Measurements on MoTe2 (P63/mmc) find a bulk modulus of 39.41 GPa (powder, synchrotron X-ray diffraction in a diamond anvil cell). At the r2SCAN+rVV10 level, MoTe2 (space group Pmn21) shows a B_0 of 40 GPa.
According to SCAN, Pd6ThO8 (space group Fm-3m) has a mass density of 7.28 g/cm^3.
At the r²SCAN level, the (101) facet of Li5Al10Nb3V2N20 (space group P21) shows an E_surf of 1.7 J m-2.
At the Boltzmann equation in r2SCAN+rVV10 level, Ge3SiTe6 (space group R3) (temperature: 300) shows a direction-averaged lattice contribution to the thermal conductivity at 300 K from Boltzmann transport theory at the r2SCAN level of 0.59 W/mK, a smallest principal value of the lattice thermal conductivity tensor at 300 K from the Boltzmann transport equation with r²SCAN of 0.35 W/mK, a ratio of maximum to minimum directional lattice thermal conductivity at 300 K from the Boltzmann transport equation with the r2SCAN functional of 2.01, a r2SCAN Boltzmann-equation mean phonon linewidth relative to frequency at 300 K of 2.80 % and a relative coherence contribution to the lattice thermal conductivity at 300 K (BTE, r2SCAN) of 15.35 %.
At the Boltzmann equation in r2SCAN level, Ba4ZrN4 (space group P-1) (temperature: 300) shows a direction-averaged lattice contribution to the thermal conductivity at 300 K from Boltzmann transport theory at the r2SCAN level of 1.06 W/mK, a smallest principal value of the lattice thermal conductivity tensor at 300 K from the Boltzmann transport equation with r²SCAN of 0.93 W/mK, a ratio of maximum to minimum directional lattice thermal conductivity at 300 K from the Boltzmann transport equation with the r2SCAN functional of 1.37, a mean relative phonon linewidth at 300 K (r2SCAN) of 6.8 % and a proportion of the phonon thermal conductivity due to interband tunnelling at 300 K in r2SCAN of 38 %.
At the HSE06 with spin-orbit coupling where it matters level, LiGaGeO4 (space group R3) (carriers: electrons) shows a conduction-band effective mass of 0.44 m_0.
According to r2SCAN+U+rVV10, SrPb3Mn4S4Br8 (space group Pm) has a mass density of 5.45 g/cm^3 and a formation energy ΔE_cp relative to the most competing phases of 41 meV/atom.
At the anisotropic Eliashberg theory in PBEsol level, CuBe (space group P213) shows a superconducting critical temperature T_c (anisotropic Migdal–Eliashberg) of 5.4 K.